NaScAg$_2$Cl$_6$ in R3, No. 146
functional: SevenNet-l3i5 (machine-learned potential)
lowest optical phonon at the zone centre (negative if imaginary): 28.25 cm⁻¹

PbCdSnS3 in P3m1
functional: rev-vdW-DF2
computed smallest direct gap: 0.445 eV

tetragonal InCu2BTe4 in #82
functional: SevenNet-0 (machine-learned potential)
bulk modulus: 52 GPa

C$_5$H$_8$O$_3$S$_2$ in P2$_1$/c, No. 14, under an applied pressure of 2 GPa
functional: HSE06+D3
lattice constant a: 4.565 Å
lattice constant b: 13.86 Å
lattice constant c: 11.10 Å
density: 1.724 g/cm³
mean distance to the nearest neighbour: 1.187 Å
shortest distance from C to its first shell of neighbours: 1.087 Å
measured: C5H8O3S2 (P21/c): a = 4.739, b = 14.784 Å (single crystal, 150 K, single-crystal X-ray diffraction, on the paper's own axes)

Al6N5As in R3
functional: AM05
electron effective mass: 0.24 m_e

AuLa3N3 in P4/mmm, #123, +0.75% uniaxial strain along [100]
functional: HSE06 hybrid DFT
computed band gap: 0.00 eV

MoRh$_3$Al$_2$ in P4/mmm, No. 123
functional: DFT (PBEsol)
shear modulus (Hill average): 135.0 GPa
Young's modulus (Hill average): 341.0 GPa
elastic constant C11: 438.0 GPa
elastic constant C12: 115.8 GPa
elastic constant C13: 174.6 GPa
elastic constant C33: 354.4 GPa

CsCaBiBr$_6$ in P$\bar{3}$1c, No. 163
functional: r2SCAN meta-GGA
volume: 43.3 Å³/atom

Pd$_6$NiSn in P4/mmm, No. 123
functional: optPBE-vdW
density of states within about 0.2 eV of the Fermi level: 1.447 states/eV per atom

Mo$_2$Ru$_7$Co in P3m1, No. 156
functional: HSE06 hybrid DFT
remark: doubtful
formation energy: 0.09 eV/atom

ordered PbSe$_{0.5}$Te$_{0.5}$ in P4/mmm, No. 123
functional: HSEsol
computed band gap: 0.45 eV
measured: PbSe0.5Te0.5 (alloy, Fm-3m): band gap 0.3 eV (300 K, optical gap)

V$_2$Co$_4$PtGeSi$_4$ in I4mm, No. 107, under an applied pressure of 10 GPa
functional: r2SCAN meta-GGA
change in volume: -4.032 %